{"compound": "manganese monoboride (MnB)", "space_group": "Cmcm", "system": "biaxially strained by +0.8% in the (010) plane", "measured": "unstrained MnB (Cmcm): saturation moment per atom = 0.77 μB (10 K, vibrating-sample magnetometry)", "method": "PBEsol", "magnetic moment [Bohr magnetons per atom]": 0.83}
{"compound": "TiTaRu2Ga4", "space_group": "P4mm", "method": "PET-OMat-S (machine-learned potential)", "VRH shear modulus G [GPa]": 37.35, "modulus of elasticity (Hill average) [GPa]": 101.0, "C11 [GPa]": 168.0, "C12 [GPa]": 88.08, "C13 [GPa]": 90.00, "C33 [GPa]": 152.6}
{"compound": "CuAg3Cd2Ge2S2Te6", "space_group": "P1", "system": "external pressure of 4 GPa", "method": "r2SCAN", "cell volume per atom [Å³/atom]": 26.5}
{"compound": "Co7Ni3", "space_group": "C2/m", "method": "r2SCAN", "cell volume per atom [Å³/atom]": 10.7}
{"compound": "CuSiBiS", "space_group": "R3m", "method": "r2SCAN", "hole effective mass (harmonic mean over directions) [m_0]": 0.160, "median optical transition energy [eV]": 3.294}
{"compound": "TaW2N3", "space_group": "R32", "system": "at the lattice parameters of TaV2N3", "method": "r2SCAN", "C33 [GPa]": 1118, "C44 [GPa]": 265.7, "Poisson's ratio νH in the Hill approximation": 0.298, "longitudinal wave velocity of the polycrystalline aggregate [km s⁻¹]": 7.435, "vt (polycrystal) [km s⁻¹]": 3.989, "Debye temperature from elastic constants [K]": 629.8}
{"compound": "palladium diphosphide (PdP2)", "space_group": "Pa-3", "method": "PBEsol", "incompressibility [GPa]": 161}
{"compound": "NbSe2Cl2", "system": "sheet, -1% uniaxial strain in its plane, at right angles to a shortest lattice vector", "method": "r2SCAN", "calculated band gap [eV]": 1.43}
{"compound": "B2S2O9", "space_group": "C2", "system": "at 6 GPa", "method": "rev-vdW-DF2", "me* [m_0]": 0.69}
{"compound": "LaMnTiGe2", "space_group": "I-4m2", "method": "PBEsol", "cell parameter a [Å]": 4.068, "unit-cell edge length c [Å]": 11.33, "mass per unit volume [g/cm^3]": 6.855, "average nearest-neighbor distance [Å]": 2.661}
{"compound": "TiCoCuZn", "space_group": "F-43m", "method": "GAM", "remark": "doubtful", "formation enthalpy [eV/atom]": -0.06}
{"compound": "ZrTe3Se", "space_group": "Ama2", "method": "HSE06", "lowest optical-branch frequency at the BZ center (negative for an imaginary mode) [cm⁻¹]": 55.23}
{"compound": "Cs2CrOBr5", "space_group": "I4mm", "method": "BEEF-vdW", "magnetic moment [Bohr magnetons per atom]": 0.11}
{"compound": "SrPbCl6", "space_group": "R-3", "method": "PBEsol", "VRH shear modulus G [GPa]": 4.01, "modulus of elasticity (Hill average) [GPa]": 9.82, "C11 [GPa]": 4.47, "C12 [GPa]": 1.10, "C13 [GPa]": 5.80}
{"compound": "RuCoCuAl", "space_group": "P4mm", "method": "PBEsol+DMFT", "largest persistent d-electron local moment in the paramagnet [μB]": 0.516, "maximum instantaneous local moment of a d shell [μB]": 1.497, "quasiparticle mass enhancement 1/Z": 1.600}
{"compound": "TiNbMn2", "space_group": "P4/mmm", "method": "r2SCAN", "remark": "doubtful", "magnetic moment [Bohr magnetons per atom]": 0.35}
{"compound": "corundum-type vanadium sesquioxide", "system": "+3% strain along the [11-20] axis, no transverse cell relaxation", "measured": "unstrained V2O3 (monoclinic, antiferromagnetic insulator, C2/c): band gap = 0.75 eV (single crystal, optical conductivity)", "method": "HSE06", "remark": "doubtful", "calculated band gap [eV]": 0.92}
{"compound": "Ti2FeN", "space_group": "R-3m", "method": "PBEsol", "longitudinal wave velocity of the polycrystalline aggregate [km s⁻¹]": 6.956, "vt (polycrystal) [km s⁻¹]": 3.575, "Debye temperature from elastic constants [K]": 530.7}
{"compound": "Cd3Sn2SeTe4", "space_group": "Imm2", "method": "HSE06", "calculated band gap [eV]": 0.00}
{"compound": "barium indate (Ba2In2O5)", "space_group": "Ima2", "method": "PBEsol", "me* [m_0]": 0.25}
{"compound": "SrCaIrGaO6", "space_group": "Cm", "system": "+2% strain along the [001] axis, no transverse cell relaxation", "method": "PBEsol", "largest local spin magnetic moment μ_spin [μB]": 0.928, "E(ε) − E(0) [meV per atom]": 3.883, "stress along the uniaxial loading direction (positive for tension) [GPa]": 5.707}
{"compound": "carbon monoxide (CO)", "space_group": "Pnma", "measured": "CO (solid, P213): density = 1.05 g/cm³ (corrected to 0 K)", "method": "HSE06+D3", "cell parameter a [Å]": 7.525, "b lattice parameter [Å]": 5.853, "unit-cell edge length c [Å]": 3.989, "mass per unit volume [g/cm^3]": 1.059, "average nearest-neighbor distance [Å]": 1.131}
{"compound": "Sc6GaSi", "space_group": "P-6m2", "method": "r2SCAN", "589 nm reflectivity [%]": 57.45, "refractive index at 589 nm": 2.467, "extinction coefficient at 589 nm": 3.343, "refractive index at 193 nm": 1.363, "extinction coefficient at 193 nm": 2.390}
{"compound": "CoSn", "space_group": "C2/m", "measured": "CoSn (P6/mmm): band gap = 0 eV (metallic, no gap)", "method": "HSE12", "calculated band gap [eV]": 0.00}
{"compound": "Pd3In7", "space_group": "Im-3m", "system": "+2.4% [001] uniaxial strain", "method": "TM", "remark": "doubtful", "average DOS within approximately ±0.4 eV of the Fermi level [states/eV per atom]": 0.298}
{"compound": "gamma-Cu3Sn", "system": "external pressure of 12 GPa", "method": "TM", "average DOS within approximately ±0.2 eV of the Fermi level [states/eV per atom]": 0.195, "⟨vF⟩ [10⁵ m/s]": 12.87}
{"compound": "Mo2WPt6Cu3", "space_group": "Cmmm", "system": "ε_biax = +2% in the (001) plane, all other strains zero", "method": "r²SCAN+SOC", "average DOS within approximately ±0.4 eV of the Fermi level [states/eV per atom]": 0.543}
{"compound": "L12 Pd3Sn", "space_group": "Pm-3m", "system": "-1.5% biaxial strain in the (111) plane", "method": "PBEsol", "E(ε) − E(0) [meV per atom]": 7.385, "average in-plane normal stress (+ tensile, − compressive) [GPa]": -5.157}
{"compound": "Hf2ZrO", "space_group": "Cc", "system": "biaxially strained by +1% in the (001) plane", "method": "MACE-MPA-0 (machine-learned potential)", "cell volume per atom [Å³/atom]": 17.7}
{"compound": "In2PbCl2Br2", "space_group": "C2/m", "system": "+2.4% biaxial strain in the (001) plane", "method": "rVV10", "cell volume per atom [Å³/atom]": 33.4}
{"compound": "Al3Cu4", "space_group": "I4/mmm", "system": "-1% [001] uniaxial strain", "method": "r2SCAN", "average DOS within approximately ±0.2 eV of the Fermi level [states/eV per atom]": 0.182, "E(ε) − E(0) [meV per atom]": 0.545}
{"compound": "MgTaPt6", "space_group": "P4/mmm", "method": "r2SCAN", "remark": "without LO-TO splitting", "ω_max(Γ) [cm⁻¹]": 276}